Simulation summary

Formula & Symmetry & System & Functional & Remark & Result & expt. \\
\hline
NaAg$_3$O$_2$ & Ibam & - & HSE06 & - & calculated band-gap energy 1.78 eV & - \\
rhombohedral GeSe(02-21) surface & - & - & r2SCAN+D4 & - & surface energy γ 0.45 J m-2 & - \\
antiperovskite La$_3$PbC & - & - & PBEsol, at 300 K with vibrations & - & finite-temperature volume V at room temperature (DFT-PBEsol, vibrations included) 27.75 Å³/atom & - \\
MgSn2O3 & Cmcm & - & r2SCAN & - & E$_f$ -1.81 eV atom⁻¹ & - \\
TbTi2Ga4 & I4/mmm & - & r2SCAN & 4f moments left out & total magnetic moment per atom 0.00 μB/atom & - \\
MgBe$_2$Se$_3$ & Cc & - & Boltzmann equation in the hybrid HSE06 & - & proportion of lattice thermal conductivity due to interband phonon tunnelling at room temperature (Boltzmann transport, HSE06) 1.00 %; highest-to-lowest directional ratio of lattice thermal conductivity κ$_l$ at room temperature obtained by solving the BTE with HSE06 1.05; HSE06-BTE phonon thermal conductivity at room temperature, minimised over all directions 19.39 W m-1 K-1; average phonon broadening relative to mode frequency at room temperature from the BTE with the HSE06 hybrid functional 0.50 %; directionally averaged HSE06 κ$_L$ at room temperature 19.7 W m-1 K-1 & - \\
BeCdGe$_2$As$_4$(0 0 1) surface & I-42m & - & r2SCAN+rVV10 & - & surface energy γ 0.96 J m-2 & - \\
Nd$_3$TaO$_7$ & Cmcm & - & BSE on r2SCAN & - & X-ray linear dichroism (XLD) at the oxygen K edge 1.95 Mb; BSE core-exciton binding energy of the first O K-edge peak 1.3 eV & - \\
Sr$_6$CdHf(BO$_3$)$_6$ & R-3 & - & DD-RSH-CAM with spin-orbit coupling & - & calculated band-gap energy 8.05 eV & - \\
Mg$_5$SeS$_4$ & R-3m & temperature: 900, bands: hse06, doping: 19 & r2SCAN's bands fitted to HSE06's (with spin-orbit coupling) & - & HSE06+SOC band gap of the bands used (negative for band overlap) 2.78 eV & - \\
NiAs-type PdTe & - & - & r2SCAN+rVV10 & - & cell volume per atom 21.5 Å³/atom & volume = 21.17 Å³/atom (diffraction) \\
LiSmTe$_2$ & R-3m & - & r2SCAN+rVV10 & 4f moments left out & total magnetic moment per atom 0.00 μB/atom & - \\